Calculated properties

Task: estimate the RPBE result for Mg2Zn3Cd3O8 in Pm, #6 (remark: doubtful: it includes the strain energy of another functional's geometry).
Answer: formation energy per atom -1.41 eV atom⁻¹

Q: What does GGA-PBEsol give for BaAg2As2 in I4/mmm, #139?
A: The formation energy per atom is -0.50 eV atom⁻¹.

Task: estimate the LDA result for wurtzite magnesia in P6_3mc, #186 (remark: doubtful: it includes the strain energy of another functional's geometry).
Answer: formation energy per atom -2.94 eV atom⁻¹
In experiments on MgO (rock salt, Fm-3m), the formation enthalpy is -3.12 eV/atom.

Q: What does r²SCAN give for GeSi2 in C2/c (remark: doubtful: it includes the strain energy of another functional's geometry)?
A: The formation energy per atom is 0.03 eV atom⁻¹.

Task: estimate the SevenNet-0 (machine-learned potential) result for Cu2AlInSn2O8 in C2/m, #12.
Answer: formation energy per atom -1.43 eV atom⁻¹

Task: estimate the GGA-PBEsol result for PtNiGeSi in P21/m (remark: doubtful: it includes the strain energy of another functional's geometry).
Answer: formation energy per atom -0.55 eV atom⁻¹

Q: What does GGA-PBE give for ordered GeS0.5Te0.5 in Cm, #8?
A: The formation energy per atom is -0.15 eV atom⁻¹.

Q: What does r²SCAN give for NaCuO in I4/mmm, #139?
A: The formation energy per atom is -1.10 eV atom⁻¹.

Task: estimate the LDA result for InGa3O6 in R3 (remark: doubtful: it includes the strain energy of another functional's geometry).
Answer: formation energy per atom -2.03 eV atom⁻¹

Q: What does PBE+D3(BJ) give for Ga4TeSe3 in P3m1?
A: The formation energy per atom is -0.48 eV atom⁻¹.

Task: estimate the PBE+D3(BJ) result for Sc2F3Br3 in R3.
Answer: formation energy per atom -2.86 eV atom⁻¹

Q: What does GGA-PBEsol give for zinc-blende ZnO?
A: The formation energy per atom is -1.46 eV atom⁻¹.
In the lab, ZnO (P63mc) shows a formation enthalpy of -348.28 kJ/mol (298.15 K).

Q: What does GGA-PBE give for AgAlSSe in Cc, #9?
A: The formation energy per atom is -0.71 eV atom⁻¹.

Q: What does r²SCAN give for Ir2RuFe6Ni3 in Cmmm (remark: doubtful: it includes the strain energy of another functional's geometry)?
A: The formation energy per atom is 0.01 eV atom⁻¹.

Task: estimate the SCAN result for In2ScAlO6 in R3 (remark: doubtful: it includes the strain energy of another functional's geometry).
Answer: formation energy per atom -2.70 eV atom⁻¹

Q: What does MACE-MPA-0 (machine-learned potential) give for RhAsI in P3m1, #156 (remark: doubtful: it includes the strain energy of another functional's geometry)?
A: The formation energy per atom is -0.17 eV atom⁻¹.

Task: estimate the LDA result for TiAg in P4/nmm, #129.
Answer: formation energy per atom -0.09 eV atom⁻¹
Measurements on it find a formation enthalpy of -0.01658 eV/atom (powder, direct synthesis calorimetry).

Task: estimate the SevenNet-0 (machine-learned potential) result for a sheet of CdSn5O6 in Pm (1 layer) (remark: doubtful: it includes the strain energy of another functional's geometry).
Answer: formation energy per atom -1.22 eV atom⁻¹

Q: What does r²SCAN give for GaAlSbAs in Pm, #6 (remark: doubtful: it includes the strain energy of another functional's geometry)?
A: The formation energy per atom is -0.35 eV atom⁻¹.

Task: estimate the PET-OMat-S (machine-learned potential) result for BaCuP in P63/mmc.
Answer: formation energy per atom -0.74 eV atom⁻¹

Task: estimate the PET-MAD-S 1.6 (machine-learned potential) result for Ir3Te5Se in Cm, #8.
Answer: formation energy per atom -0.35 eV atom⁻¹

Task: estimate the LDA result for Ag7Au5In2Sn2 in I-42m, #121.
Answer: formation energy per atom -0.08 eV atom⁻¹

Task: estimate the revTPSS result for ScGe2SbS5 in P3m1, #156 (remark: doubtful: it includes the strain energy of another functional's geometry).
Answer: formation energy per atom -0.71 eV atom⁻¹

Task: estimate the rev-vdW-DF2 result for a two-dimensional (2D) nanosheet of SnGePCl in Pmn2_1, #31 (layer count 1).
Answer: formation energy per atom -0.30 eV atom⁻¹